## tetragonal Y4HfN5 (110) surface (I4/m, no. 87), 5.3 Å thick film
HSE12s results
work function: 2.29 eV

## rhombohedral NpO2F2 (R-3m, no. 166), atomically thin sheet, number of layers: 3
rVV10 results
magnetic moment: 0.20 μB per atom

## Ta2S, vanadium atom occupying a Ta lattice site (13-fold site) in a sheet, 12.5% V-doped
r²SCAN+D3(BJ)-ATM results
remark: doubtful: the moment doesn't fit the electron count, so bands are partly filled on this k-mesh
theoretical gap between filled and empty levels: 0.000 eV

## FePd3 (I4/mmm), neutral Pd-on-Fe antisite, 32-atom cell
r2SCAN results
density of states within about 0.4 eV of the Fermi level: 0.731 states/eV per atom
spin polarisation near the Fermi level: -38.28 %
net spin moment of the cell: 30.73 μB
largest spin moment on one atom: 3.480 μB

## tetragonal VMoRu (100) surface (P4/nmm, no. 129), 7.5 Å thick film
HSE06 results
density of states within about 0.2 eV of the Fermi level: 0.624 states/eV per atom

## tetragonal HfZrO4 (I4_1md, no. 109), neutral point defect V_Zr, 48-site supercell
PBEsol+SOC results
net spin moment of the cell: 3.999 μB
largest spin moment on one atom: 0.607 μB
largest orbital moment on one atom, in size: 0.007 μB

## Co5NiCu (R3m), (11-20) surface, 4.9 Å film
PBEsol results
theoretical band gap: 0.00 eV

## monoclinic LaAu6 (010) surface (C2/c, no. 15), 7.8 Å thick film
PBEsol results
theoretical band gap: 0.00 eV

## orthorhombic SrSnO3 (C222_1, no. 20), neutral point defect O_i, 40-site supercell
r2SCAN results
theoretical widest gap near the Fermi level: 2.443 eV
theoretical gap between filled and empty levels: 2.443 eV
experiment: undoped SrSnO3 (perovskite, Pnma): optical gap 4.06 eV

## monoclinic Li2ScMnSe4 (P2/m, no. 10), neutral point defect V_Se (next to 3 Li, 2 Mn and 1 Sc), 32-atom simulation cell, with respect to the elemental phases
PBEsol results
formation energy: 1.66 eV

## rhombohedral MgZn7O8 (R3m, no. 160), point defect Sn_Zn (site 4 of 7), 1 out of 21
HSE06 results
remark: doubtful: it includes the strain energy of another functional's geometry
substitution energy: 2.10 eV

## monoclinic In2Te3 (C2/m, no. 12)
MACE-MPA-0+D3(BJ) (machine-learned potential) results
volume: 34.2 Å³ per atom
experiment: In2Te3 (F-43m): volume 35.18 Å³/atom (diffraction)